Computed values

Calculations on B2 NbRu (Pm-3m) with SCAN yield a DOS within ~0.2 eV of E_F of 1.501 states/eV per atom and a mean Fermi speed of 3.328 10⁵ m/s. With PBEsol+D3, we obtain for trigonal CaMg2Bi2 (#164) (+1% [1-100] uniaxial strain) a calculated minimum direct band gap of 0.467 eV. Calculations on orthorhombic TiVSi4 (#38) with PET-MAD-S 1.6 (machine-learned potential) yield a frequency of the lowest Γ-point optical mode (negative values denote imaginary frequencies) of 173.3 cm-1. With GGA-PBEsol, we obtain for SnGeSi2O8 (Pm) a directionally averaged hole effective mass (harmonic mean) of 1.395 m_e, a Voigt–Reuss–Hill shear modulus of 142.2 GPa and a Young's modulus (Voigt–Reuss–Hill average) of 357.7 GPa. Calculations on rhombohedral InGa6As7 (#160) (external pressure of 4 GPa) with GGA-PBEsol yield a unit cell dimension a of 3.974 Å, a c-axis lattice parameter of 68.31 Å, a density of 5.640 g/cc, a mean nearest-neighbour distance of 2.418 Å, a shortest center-to-vertex distance in the In coordination polyhedron of 2.520 Å and a distance from In to its farthest first-shell neighbor of 2.577 Å. Calculations on ScZn3CrO6 (R3m) with PBE+U yield a highest spin magnetic moment among all atomic sites of 3.010 Bohr magnetons. With GGA-PBE, we obtain for trigonal ordered Cd0.5Mg0.5S0.5Se0.5 (#156) (+1% [1-100] uniaxial strain) a ⟨ε_⊥⟩ of -0.339 %. With GGA-PBEsol, we obtain for monoclinic Li2TaO2 (#12) a cell volume per atom of 9.0 A^3/atom. With LDA, we obtain for anatase (TiO2) (+1% [001] uniaxial strain) (remark: without LO-TO splitting) a maximum zone-center phonon frequency (no LO-TO splitting) of 647 cm-1. Experimentally, unstrained TiO2 (anatase, I41/amd) has a highest zone-centre phonon of 639 cm⁻¹ (powder, Raman). Calculations on tetragonal La2NiIn5Ga5 (#119) with SevenNet-0 (machine-learned potential) (remark: without LO-TO splitting) yield a maximum zone-center phonon frequency (no LO-TO splitting) of 220 cm-1. Calculations on SnGeTe2 (P2/m) (P2/m order) with HSE03 yield a calculated bandgap of 0.00 eV. With GGA-PBE, we obtain for tetragonal ordered PbZr0.5Ti0.5O3 (#107) a ΔH_f of -2.41 eV/atom. Calculations on a free-standing 2D crystal of MoTe2 with GGA-PBEsol yield an average in-plane Young's modulus of the sheet of 87.76 N/m. With r²SCAN, we obtain for Y3ScO6 (R-3) a cell volume per atom of 14.1 A^3/atom. Calculations on FeSi-type RuSi with GGA-PBE yield a B_0 of 207 GPa. Calculations on trigonal Li5AgCl6 (#164) (-4.5% [1-100] uniaxial strain) with PET-MAD-S 1.6 (machine-learned potential) yield a cell volume per atom of 17.2 A^3/atom. Calculations on layered LiCoO2 ((11-20)-plane biaxial strain: -1.5%, cell clamped out of plane) with GGA-PBEsol (remark: doubtful) yield a directionally averaged hole effective mass (harmonic mean) of 3.339 m_e. Calculations on rock-salt ZnO (Fm-3m) with GGA-PBEsol (remark: doubtful) yield a density of 6.923 g/cc. When ZnO (Fm-3m) is measured, the density is 6.91 g/cm³ (rock salt). Calculations on trigonal PtSb2 (#164) with LDA yield a calculated bandgap of 0.00 eV. When PtSb2 (Pa-3) is measured, the band gap is 0.1 eV (indirect, approximate, optical absorption). With LDA, we obtain for a free-standing 2D crystal of CdO (isotropic in-plane strain of +2.4%) a max. Γ phonon freq. (computed cell) of 429.6 cm-1. With GGA-PBEsol, we obtain for LuSi2NbO8 (I-4m2) (+1.2% biaxial strain in the (100) plane) a cell volume per atom of 10.9 A^3/atom. Calculations on monoclinic ordered Sc0.125Al0.875N (#8) with GGA-PBEsol yield an avg. NN distance at the Sc site (4 neighbors) of 2.048 Å. With GW (G0W0 from PBE), we obtain for orthorhombic CaPbZr2O6 (#38) a calculated bandgap of 4.27 eV. With GW (G0W0 from PBE), we obtain for TlAlSe2 (I4/mcm) a calculated bandgap of 1.10 eV. With GGA-PBEsol, we obtain for monoclinic ordered Ga0.875Al0.125N (#8) a ΔH_f of -0.70 eV/atom. With r²SCAN, we obtain for a free-standing 2D crystal of Sb2Ge3O9 (uniaxial ΔL/L_0 = +1% along the in-plane direction orthogonal to a shortest lattice vector) a calculated bandgap of 4.68 eV. With PW91, we obtain for C3Si5 (C2/c) a calculated bandgap of 0.45 eV. Calculations on rhombohedral ordered In0.5GaAl0.5O3 (#146) (+3% [0001] uniaxial strain) with MACE-MPA-0 (machine-learned potential) yield a cell volume per atom of 10.5 A^3/atom. With GGA-PBEsol, we obtain for monoclinic ordered ScSbSe0.5Te2.5 (#8) a ΔH_f of -0.68 eV/atom. Calculations on tetragonal LiNbS3 (#99) with GGA-PBE (remark: doubtful: it relaxed to a cell whose proportions differ from the given one's by over 8%) yield a ΔH_f of -0.88 eV/atom. With Stillinger-Weber (force field), we obtain for hexagonal ordered Cd0.5Zn0.5Se (#186) a frequency of the lowest Γ-point optical mode (negative values denote imaginary frequencies) of 43.88 cm-1. With GGA-PBEsol, we obtain for cubic perovskite BaZrO3 (optimized at 8 GPa from an initial R3m cell) an enthalpy with the Pm-3m phase taken as zero of 0.01 meV atom⁻¹.